DFT results

Task: estimate the rVV10 result for NiBiIn₄ (P4/mmm).
Answer: calculated band gap E_g 0.00 eV

Task: estimate the mBJ result for Mg₂Zn₃O₅ (I4̄m2).
Answer: orientationally averaged effective hole mass (harmonic average) 1.769 m_e

Task: estimate the r2SCAN result for Nb₃Ru₄Cu (I4/mmm).
Answer: lattice parameter a 4.422 Å, unit-cell parameter c 12.30 Å, ρ 10.31 g cm⁻³, avg. NN distance r_NN 2.639 Å, minimum first-shell coordination distance d_min of Cu 2.703 Å and distance from Cu to its farthest first-shell neighbor 3.127 Å

Q: What does HSE06 give for Ga4AlBN6 (R3) (+1% uniaxial strain along [0001])?
A: The calculated min. direct gap is 3.970 eV.

Task: estimate the r²SCAN+D3(BJ) result for TaReS₃Te (P3m1) (remark: doubtful).
Answer: elastic constant C44 12.25 GPa and ν_VRH 0.312

Q: What does HSE06 give for CsRbH₂S₂ (Pm) (+1.5% biaxial strain in the (100) plane, other dimensions held) (remark: doubtful: the differences between the cells may be largely numerical noise or rounding; without LO-TO splitting)?
A: The top zone-centre optical mode is 2683 cm^-1.

Q: What does HSE06 give for V₂SSe₂Te (P3m1) (remark: doubtful: it includes the strain energy of another functional's geometry)?
A: The formation energy is -0.83 eV per atom.

Q: What does r²SCAN+rVV10 give for PtAl₄Ge (P4/mmm)?
A: The density of electronic states g(E) within roughly 0.2 eV on either side of the Fermi level is 0.203 states/eV per atom.

Q: What does PBEsol give for BaAl₂Se₂Te₂ (Cccm)?
A: The electron effective mass is 0.40 m_e.

Q: What does PET-OMat-S (machine-learned potential) give for BaSrPdAl (R3m) (remark: without LO-TO splitting)?
A: The top zone-centre optical mode is 250 cm^-1.

Q: What does PBEsol give for K₃VO₄ (I4̄2m) (+2% biaxial strain in the (001) plane, other dimensions held) (remark: without LO-TO splitting)?
A: The top zone-centre optical mode is 804 cm^-1.

Q: What does PBEsol give for Ba3HfZrSnO9 (P3m1)?
A: The incompressibility is 162 GPa.

Q: What does HSE06 give for TiIrPdCu (F4̄3m)?
A: The calculated band gap E_g is 0.00 eV.

Task: estimate the r2SCAN result for B₃N₂P (Imm2).
Answer: distance from B to its farthest first-shell neighbor 1.667 Å

Q: What does PBEsol give for rock-salt NaCl (Fm-3m) (+1.6% biaxial strain in the (110) plane) (remark: without LO-TO splitting)?
A: The top zone-centre optical mode is 166 cm^-1.
Measurements on NaCl (Fm-3m) find a highest zone-centre phonon of 164 cm⁻¹ (film, far-infrared transmission).

Q: What does r2SCAN give for SnGeSi₄ (P3m1)?
A: The average volume per atom is 22.8 Å^3/atom.